DFT results

According to DFT-HSE06, orthorhombic perovskite KNbO₃ has a calculated largest gap near EF of 3.612 eV and a calculated ε(lowest unoccupied) − ε(highest occupied) of 3.612 eV.

According to DFT-HSE06, orthorhombic Li₂FeAlO₄ (Pmn2₁) has a calculated largest gap near EF of 4.544 eV, a calculated ε(lowest unoccupied) − ε(highest occupied) of 4.544 eV and a max. atomic spin moment ms of 4.129 μB.

According to DFT (LDA), N substituting for O (2-fold site) in Li2SO4 (Cmcm) (1 in 24) has a calculated largest gap near EF of 5.051 eV and a calculated ε(lowest unoccupied) − ε(highest occupied) of 0.417 eV.

At the DFT-HSE06 level, a substitutional Te impurity at the As site (Te(As)) (site 1 of 3) in orthorhombic Ga₈PAs₇ (Fmm2) (1 out of 21) shows a calculated largest gap near EF of 1.358 eV and a calculated ε(lowest unoccupied) − ε(highest occupied) of 0.000 eV.

According to DFT-HSE06, KBaHgSb (F-43m) has a calculated largest gap near EF of 1.186 eV and a calculated ε(lowest unoccupied) − ε(highest occupied) of 1.186 eV.

According to DFT-r2SCAN, P substituting for O (3-fold site) in Mg2BiAsO6 (Cmcm) (8.33% P) (remark: doubtful: the k-mesh, or the interpolation on it, may be too coarse) has a calculated largest gap near EF of 1.511 eV and a calculated ε(lowest unoccupied) − ε(highest occupied) of 0.000 eV.

According to DD-PBE0, a substitutional Ag impurity at the Sr site (Ag(Sr)) in rhombohedral SrSnO₃ (R3̄c) (with 25% silver) (remark: doubtful: the cells may differ in a second way, such as a distortion that only some of them made, so their differences needn't come from the stated change) has a calculated largest gap near EF of 2.513 eV, a calculated ε(lowest unoccupied) − ε(highest occupied) of 2.513 eV and a max. atomic spin moment ms of 0.410 μB. In the lab, undoped SrSnO3 (Pnma) shows a band gap of 4.1 eV.

According to HSEsol, orthorhombic GeSe has a calculated largest gap near EF of 1.353 eV and a calculated ε(lowest unoccupied) − ε(highest occupied) of 1.353 eV. When it is measured, the band gap is 1.2 eV (optical).

At the rev-vdW-DF2 level, a neutral P monovacancy (V(P)) in orthorhombic B₆N₅P (Pmm2) (supercell of 48 atoms) shows a calculated largest gap near EF of 2.191 eV and a calculated ε(lowest unoccupied) − ε(highest occupied) of 0.000 eV.

According to DFT-HSE06, a substitutional Cl impurity at the Se site (Cl(Se)) (3-fold site) in monoclinic RbTlCdSe₂ (C2/m) (1 out of 12) has a calculated largest gap near EF of 1.959 eV and a calculated ε(lowest unoccupied) − ε(highest occupied) of 0.000 eV.

At the DFT-HSE06 level, Ga6AlP5As2 (P1) shows a calculated largest gap near EF of 2.108 eV and a calculated ε(lowest unoccupied) − ε(highest occupied) of 2.108 eV.

At the DFT-HSE06 level, Sn substituting for Ga in In2GaAlAs4 (I-42m) (1 in 5) shows a calculated largest gap near EF of 0.853 eV and a calculated ε(lowest unoccupied) − ε(highest occupied) of 0.000 eV.